Simulation summary

| crystal | space group | functional | remark | enthalpy of formation [eV atom⁻¹] | lab value |
|---|---|---|---|---|---|
| Mg2Y | I4/mmm, #139 | HSE06 | - | -0.08 | Mg2Y (P63/mmc): formation enthalpy = -42.61 kJ/mol (calorimetry) |
| InYScAl | F-43m | PBEsol | - | -0.45 | - |
| BaAuSn2Ge | I4mm | LDA | - | -0.56 | - |
| MgZrCuAg | F-43m, #216 | LDA | - | -0.17 | - |
| HfZrB2 | Amm2, #38 | HSE06 | doubtful: it includes the strain energy of another functional's geometry | -0.77 | - |
| LaTeF | P4/nmm, #129 | r2SCAN | - | -3.04 | - |
| Y2SnAlC | P4/mmm | PBEsol | - | -0.55 | - |
| YCuW2O8 | P-1, #2 | PBEsol | - | -2.30 | - |